K2CaP2O7 (P21/c): theory against experiment

Volume: calculated: r2SCAN 14.62 Å³/atom | experiment: 14.64 Å³/atom (293 K, diffraction)